DFT results

Compound & Symmetry & Case & Functional & Remark & Result & experiment \\
\hline
wolframite-type scandium niobate & P2/c, No. 13 & -1% (001) biaxial strain & rSCAN & - & calculated smallest direct gap 3.788 eV & unstrained ScNbO4 (monoclinic wolframite-type, P2/c): band gap 4.8 eV (powder, UV-vis diffuse reflectance) \\
PdNiSi2 & Pmc2_1, No. 26 & - & PET-OMat-S (machine-learned potential) & - & average volume per atom 14 Å3/atom & - \\
beta-yttrium disilicate & - & +3.38% shear, axes [010] and [100] & r2SCAN meta-GGA & doubtful: it includes the strain energy of another functional's geometry & E(ε) − E(0) 2.511 meV/atom & - \\
wurtzite zinc oxide & - & 20 GPa & DFT (PBEsol) & - & calculated VBM–CBM gap 0.9 eV & ZnO (wurtzite, P63mc) at ambient pressure: band gap 3.2 eV \\
SrFe2As2O8 & R-3, No. 148 & - & PBE+U & - & average volume per atom 13 Å3/atom & - \\
Al3PAs2 & P3m1, No. 156 & with the lattice vectors of Ga3PAs2 & DFT (PBEsol) & - & G_Hill 41.47 GPa; Young's modulus (Voigt–Reuss–Hill average) 106.3 GPa; elastic stiffness coefficient c11 145.1 GPa; elastic stiffness coefficient c12 53.89 GPa; elastic stiffness coefficient c13 44.93 GPa & - \\
GaPSe4 & I-4 & -2.4% biaxial strain in the (001) plane & PET-OMat-S (machine-learned potential) & - & E(ε) − E(0) 1.266 meV/atom; mean biaxial stress (tension positive) -0.312 GPa & - \\
Mg2CdZn3Se6 & P3m1 & +1% biaxial strain in the (11-20) plane, other dimensions held & CHGNet 0.3.0+D3(BJ) (machine-learned potential) & - & E(ε) − E(0) 1.839 meV/atom; mean biaxial stress (tension positive) 1.173 GPa & - \\